{"formula": "VS2", "case": "nanosheet", "xc": "WC", "remark": "doubtful", "density of states within about 0.2 eV of the Fermi energy [states/eV per atom]": 0.773, "highest spin moment of any atom [μ_B]": 0.000}
{"formula": "ScTaO4", "sg": "Cmc2_1, no. 36", "case": "external pressure of 10 GPa", "xc": "PBEsol", "lattice parameter a [angstrom]": 3.699, "unit-cell edge length b [angstrom]": 14.88, "c-axis lattice parameter [angstrom]": 5.065, "theoretical density [g/cm³]": 6.909, "average nearest-neighbour interatomic distance [angstrom]": 1.930, "minimum first-shell distance around O [angstrom]": 1.842}
{"formula": "CrNbS4", "sg": "Cmmm, no. 65", "case": "AFM stacking of FM (110) layers", "xc": "PBEsol", "total magnetic moment per atom [μB/atom]": 0.00}
{"formula": "cubic perovskite PbTiO3", "xc": "LDA", "volume [Å³ per atom]": 11.8, "observed": "PbTiO3 (P4mm): volume 12.66 Å³/atom (90 K, diffraction)"}
{"formula": "wurtzite CdSe", "sg": "P63mc", "xc": "PBE", "bulk elastic modulus [GPa]": 45, "observed": "bulk modulus 53 GPa (wurtzite)"}
{"formula": "ScGe2BiSe5", "sg": "P3m1, no. 156", "xc": "r2SCAN", "remark": "doubtful: the average over energy may be far from the value at the Fermi level itself, and can even change the other way", "density of states within about 0.2 eV of the Fermi energy [states/eV per atom]": 0.194}
{"formula": "GeBiSbTe4", "case": "nanosheet", "xc": "PBE", "computed bandgap energy [eV]": 0.45}
{"formula": "Ru2GeSi", "sg": "P2_1, no. 4", "case": "+3% strain applied along the [100] axis", "xc": "PBEsol", "volume [Å³ per atom]": 13.6}
{"formula": "CsSrClI2", "sg": "P4/mmm, no. 123", "xc": "MACE-MPA-0 (machine-learned potential)", "bulk elastic modulus [GPa]": 14}
{"formula": "ZrTiSiGe", "sg": "Pm, no. 6", "case": "+1.6% strain applied along the [010] axis", "xc": "r2SCAN", "density of states within about 0.4 eV of the Fermi energy [states/eV per atom]": 0.368}
{"formula": "SbI3", "sg": "R-3", "case": "on the lattice of AsI3", "xc": "PBEsol+D3(BJ)", "hole effective mass (harmonic mean over directions) [m_0]": 0.912}
{"formula": "TaVO5", "sg": "I4mm, no. 107", "xc": "PBEsol", "volume [Å³ per atom]": 17.0, "observed": "TaVO5 (Pnma): volume 16.19 Å³/atom (diffraction)"}
{"formula": "Zr3Sn3N8", "sg": "R-3m, no. 166", "xc": "BLYP", "computed bandgap energy [eV]": 1.57}
{"formula": "B4N3P", "sg": "R-3m, no. 166", "xc": "GLLB-SC", "effective mass of electrons [m_0]": 0.80}
{"formula": "Ga5AlAs6", "sg": "Cm", "xc": "PBEsol", "hole effective mass (harmonic mean over directions) [m_0]": 0.110}
{"formula": "Zr5CN4", "sg": "R-3m", "xc": "PBEsol", "density of states within about 0.2 eV of the Fermi energy [states/eV per atom]": 0.326}